HSEsol gives zincblende cadmium(II) telluride a theoretical electronic band gap of 1.32 eV. Experiment gives CdTe (F-43m) a band gap of 1.5 eV (bulk). TASK gives w-boron monoarsenide (-2% biaxial strain in the (0001) plane) a theoretical electronic band gap of 1.64 eV. As measured, unstrained BAs (zincblende, F-43m) has a band gap of 1.82 eV. LDA gives ZnCdGaAl3O8 (R3m) a theoretical electronic band gap of 2.88 eV. HSE06 predicts that cubic CuS₄Ti₂ (at 1.5 GPa) has a theoretical electronic band gap of 0.00 eV. In experiments on CuS4Ti2 (Fd-3m) at ambient pressure, the band gap is 0 eV (a metal, no gap). r²SCAN predicts that SnSi2Ge3 (P3m1) (-2.4% biaxial strain in the (11-20) plane) has a theoretical electronic band gap of 0.00 eV. r²SCAN predicts that a sheet of GaSBr (+1% biaxial strain in its plane) has a theoretical electronic band gap of 1.90 eV. SCAN gives TaPt3SSe7 (P3m1) a theoretical electronic band gap of 0.00 eV. HSE06 gives stannite-type copper zinc tin selenide (-0.8% biaxial strain in the (001) plane) a theoretical electronic band gap of 0.62 eV. In the lab, unstrained Cu2ZnSnSe4 (I-4) shows a band gap of 1.05 eV (single crystal, electrolyte electroreflectance).